DFT results

Formula  Symmetry  System  measured  Theory  Remark  Calculated E_gap [eV]
PdSb2  Pnnm  -1.2% uniaxial strain along [010]  unstrained PdSb2 (Pa-3): band gap 0 eV (a metal, no gap)  hybrid DFT (HSE06)  -  0.0
tetragonal Pb2Fe2OS2F2  I4/mmm  -  -  hybrid DFT (HSE06)  doubtful  1.6
kotulskite (PdTe)  P6_3/mmc  +1.2% axial strain in the [1-100] direction  unstrained PdTe (P63/mmc): band gap 0 eV (a metal, no gap)  r2SCAN+rVV10  -  0.0
tetragonal Zr8AgAuGa2  P422  -  -  DFT (LDA)  -  0.0